Computed values

We ran PET-MAD-S 1.6 (machine-learned potential) on Hf3Nb3Al2C4 (P-3m1) (+1.5% uniaxial strain along [0001]) and found that its cell volume per atom is 14.4 Å³ per atom. When wurtzite cadmium telluride (P6_3mc) (at 1 GPa) is calculated with Stillinger-Weber (force field), the cell volume per atom is 33.2 Å³ per atom. As measured, CdTe (F-43m) at ambient pressure has a volume of 34.01 Å³/atom (diffraction). We ran MACE-MPA-0 (machine-learned potential) on Ta2NbCN2 (Pm) and found that its cell volume per atom is 11.7 Å³ per atom. When NbWO4 (Cmmm) (+2.4% biaxial strain in the (001) plane, other dimensions held) is calculated with DFT (LDA), the calculated band gap Eg is 0.00 eV. We ran DFT-PBEsol on Hf2ZrTiO8 (Cm) (-1.5% uniaxial strain along [001]) and found that its cell volume per atom is 13.2 Å³ per atom. We ran optB86b-vdW on rhombohedral dichromium triselenide (+2.4% biaxial strain in the (0001) plane) (remark: doubtful) and found that its density of states N(E) averaged over approximately EF ± 0.2 eV is 0.175 states/eV per atom and its spin polarization near EF is 95.49 %. We ran DFT (LDA) on an ultrathin sheet of GeSSe (remark: doubtful) and found that its E_vac − EF is 6.07 eV. When cubic strontium fluoride is calculated with MACE-MPA-0 (machine-learned potential), the cell volume per atom is 17.0 Å³ per atom. Experiment gives it a volume of 15.54 Å³/atom (diffraction). When InCuGa2O4 (P-6m2) (-0.8% biaxial strain in the (10-10) plane) is calculated with MACE-MPA-0+D3(BJ) (machine-learned potential), the cell volume per atom is 12.0 Å³ per atom. We ran DFT-PBE on chalcopyrite silver aluminum diselenide and found that its calculated Eg^dir is 1.104 eV. In experiments on it, the band gap is 2.55 eV. When Pb3ZrNb2O9 (Cmmm) is calculated with SevenNet-0 (machine-learned potential), the cell volume per atom is 14.3 Å³ per atom. We ran DFT-PBEsol on NiAs-type molybdenum mononitride (+1% biaxial strain in the (0001) plane) and found that its unit-cell parameter a is 2.859 Å, its lattice parameter c is 5.612 Å, its theoretical density is 9.190 g/cm^3, its average distance from each atom to its closest neighbor is 2.166 Å, its shortest N nearest-neighbour distance is 2.166 Å and its maximum distance from N to its first-shell neighbors is 2.166 Å. Experiment gives unstrained MoN (hexagonal) a density of 9.18 g/cm³ (theoretical density). When titanium (Ti) (P6/mmm) is calculated with WC, the density of states N(E) averaged over approximately EF ± 0.2 eV is 0.993 states/eV per atom and the Fermi velocity averaged over the Fermi surface is 2.221 10⁵ m/s. When CdO (P42/mnm) is calculated with DFT-PBEsol, the cell volume per atom is 16.8 Å³ per atom. Experimentally, CdO (Fm-3m) has a volume of 12.95 Å³/atom (diffraction). When Ga5InN6 (P2/m) (on the lattice of Sc5InN6) is calculated with DFT-PBEsol, the average distance from each atom to its closest neighbor is 2.079 Å and the mean bond length between the Ga site and its 6 nearest neighbours is 2.247 Å. When rock-salt cesium hydride is calculated with LDA (VWN), the calculated band gap Eg is 1.87 eV. In experiments on CsH (Fm-3m), the band gap is 4.4 eV (at zero pressure).